First-principles data

When the ordered Sr0.5Ca0.5Ag (010) surface (Pmma) (slab: large) is calculated with RPBE, the CO adsorption energy (RPBE) is -0.65 eV. When CaSc2Rh3 (P4/mmm) is calculated with r²SCAN, the net magnetization is 0.00 μB/atom. We ran r²SCAN on CoAlSi (F-43m) and found that its ρ_calc is 4.67 g/cm^3, its energy relative to the most stable decomposition products is 106 meV atom⁻¹, its cohesive energy per atom is 4.65 eV atom⁻¹ and its DOS at the Fermi level is 0.62 per eV per atom. We ran r²SCAN on the CaBe2Ge2-type LaNi2As2 (100) surface (spin-unpolarized) and found that its surface formation energy is 1.02 J m-2. When interstitial Be in Sc2Tc3Si4 (P21/c) is calculated with r²SCAN, the single-atom beryllium binding energy in the host is -1.05 eV, the relaxation volume of one Be interstitial is 10.2 Å³ and the M_tot(host cell + one Be atom) − M_tot(host cell) is 0.00 Bohr magnetons. We ran r²SCAN on double perovskite barium nickel tungstate and found that its calculated band-gap energy is 3.03 eV. Measurements on Ba2NiWO6 (Fm-3m) find a band gap of 3.2 eV (powder, UV-visible diffuse reflectance). We ran HSE on Tl4SnI6 (Pbam) and found that its calculated smallest valence-to-conduction band separation at the same k-point is 2.76 eV and its calculated fundamental gap including spin–orbit effects is 2.14 eV. We ran HSEsol on Zn16Be16Te31S (Imm2) and found that its calculated fundamental gap including spin–orbit effects is 2.13 eV, its ρ_calc is 5.48 g/cm^3 and its energy relative to the most stable decomposition products is 34 meV atom⁻¹.